Simulation summary

Crystal & Symmetry & Method & Result & lab value \\
\hline
rhombohedral TlAsF$_{6}$ (thallium hexafluoroarsenate) & R$\bar{3}$m, #166 & DFT-PBE & atomic volume 17.4 Å³/atom & - \\
orthorhombic RhBi$_{3}$ & Pnma, #62 & DFT-PBE & atomic volume 28.1 Å³/atom & - \\
orthorhombic RaCdSiTe$_{4}$ & I222, #23 & HSE06+D3 & atomic volume 34.9 Å³/atom & - \\
delta-zinc chloride & - & DFT (r2SCAN) & atomic volume 25.8 Å³/atom & ZnCl2 (P21/c): volume 25.10 Å³/atom (diffraction) \\
NaLiCu2O4 & Cm & DFT (r2SCAN) & ΔH$_{f}$ -1.17 eV/atom & - \\
tetragonal K$_{2}$CaCoF$_{6}$ & P4/mmm, #123 & r2SCAN+U & ΔH$_{f}$ -3.19 eV/atom & - \\
tetragonal Ba$_{2}$VSi$_{2}$O$_{7}$Br & P4bm, #100 & r2SCAN+U & atomic volume 15.5 Å³/atom & - \\
MnSiF7 & P21 & r2SCAN+U+rVV10 & max. atomic moment 3.16 Bohr magnetons; magnetization 0.00 T; min(E$_{non}$-FM) − E$_{FM}$ -1 meV per magnetic atom & - \\
tetragonal Ca$_{3}$La$_{2}$N$_{3}$ & I4/mmm, #139 & hybrid DFT (HSE06) & atomic volume 22.5 Å³/atom & - \\
cubic Sr$_{3}$PCl$_{3}$ & Pm$\bar{3}$m, #221 & hybrid DFT (HSE06) & calculated E$_{g}$ 2.44 eV & - \\
Li7Ag5Se6 & C2 & DFT (r2SCAN) & density ρ 5.02 g/cm^3; energy above the lowest-energy combination of other phases 18 meV/atom; atomisation energy per atom 3.12 eV/atom & - \\
orthorhombic NaLiEu$_{2}$As$_{2}$ & Ibam, #72 & DFT (r2SCAN) & atomic volume 24.3 Å³/atom & - \\